Pb3SeSn2Te4 (space group R3m) / rVV10 (remark: doubtful) / lattice constant c 56.10 Å
GdCuOSe (space group P4/nmm), +0.75% uniaxial strain along [100] / DFT (PBEsol) / lattice constant c 8.537 Å / density 8.122 g/cm³ / mean distance to the nearest neighbour 2.364 Å / shortest distance from Se to its first shell of neighbours 2.475 Å / longest distance from Se to its first shell of neighbours 2.479 Å / mean transverse strain -0.230 % [measured: unstrained GdCuOSe (P4/nmm): c = 8.743 Å]
SSn6Te5 (space group P-3m1), (10-10) biaxial strain, ε = -4.5% / DFT (r2SCAN) / lattice constant c 20.74 Å / density 6.502 g/cm³ / mean distance to the nearest neighbour 3.042 Å / shortest distance from Te to its first shell of neighbours 3.096 Å / longest distance from Te to its first shell of neighbours 3.204 Å / strain normal to the (10-10) plane 4.433 %
GaNiTi (space group P-62m), (10-10) biaxial strain, ε = -0.5% / DFT (r2SCAN) / lattice constant c 3.102 Å / density 7.206 g/cm³ / mean distance to the nearest neighbour 2.478 Å / shortest distance from Ga to its first shell of neighbours 2.400 Å / longest distance from Ga to its first shell of neighbours 2.479 Å / strain normal to the (10-10) plane 0.413 % [measured: unstrained GaNiTi (P-62m): a = 6.798, c = 3.167 Å (diffraction)]
rhombohedral aluminium carbide, (11-20) biaxial strain, ε = +1.5% / DFT (r2SCAN) / lattice constant c 25.30 Å / density 2.921 g/cm³ / mean distance to the nearest neighbour 1.976 Å / shortest distance from C to its first shell of neighbours 1.936 Å / longest distance from C to its first shell of neighbours 2.211 Å / strain normal to the (11-20) plane -0.700 % [measured: unstrained Al4C3 (R-3m): a = 3.33, c = 24.89 Å (X-ray diffraction), density = 2.99 g/cm³ (specific gravity)]
C4HgN4S4Zn (space group I-4) / DFT (r2SCAN) (remark: doubtful: two programs disagree under PBEsol) / lattice constant c 4.597 Å [measured: c = 4.441 Å (X-ray diffraction)]
Sc4Se3Si (space group I4/mmm), ε_[100] = +1%, uniaxial / DFT (r2SCAN) / lattice constant c 11.00 Å / density 4.486 g/cm³ / mean distance to the nearest neighbour 2.681 Å / shortest distance from Si to its first shell of neighbours 2.612 Å / longest distance from Si to its first shell of neighbours 2.752 Å / mean transverse strain -0.141 %
aurous cyanide (space group P6mm) / r²SCAN+D3(BJ) (remark: doubtful) / lattice constant c 5.073 Å [measured: a = 3.41, c = 5.1 Å]
CdKSb (space group P6_3/mmc) / DFT (r2SCAN) (remark: doubtful: two programs disagree under PBEsol) / lattice constant c 10.26 Å
Se2S (space group C2), +2.4% biaxial strain in the (010) plane / r²SCAN+D3(BJ) / lattice constant c 4.923 Å / density 3.937 g/cm³ / mean distance to the nearest neighbour 2.235 Å / shortest distance from Se to its first shell of neighbours 2.235 Å / longest distance from Se to its first shell of neighbours 2.395 Å / strain normal to the (010) plane -2.973 %
Br5Cs2ITh (space group I4mm), ε_[100] = -0.8%, uniaxial / hybrid DFT (HSE06) / lattice constant c 11.81 Å / density 4.303 g/cm³ / mean distance to the nearest neighbour 3.133 Å / shortest distance from Cs to its first shell of neighbours 4.074 Å / longest distance from Cs to its first shell of neighbours 4.175 Å / mean transverse strain 0.278 %
chalcopyrite cadmium tin diarsenide, (100) biaxial strain, ε = -1% / DFT (r2SCAN) / lattice constant c 11.91 Å / density 5.624 g/cm³ / mean distance to the nearest neighbour 2.626 Å / shortest distance from As to its first shell of neighbours 2.617 Å / longest distance from As to its first shell of neighbours 2.651 Å / strain normal to the (100) plane 1.123 % [measured: unstrained CdSnAs2 (chalcopyrite, I-42d): a = 6.093, c = 11.936 Å (300 K), density = 5.72 g/cm³]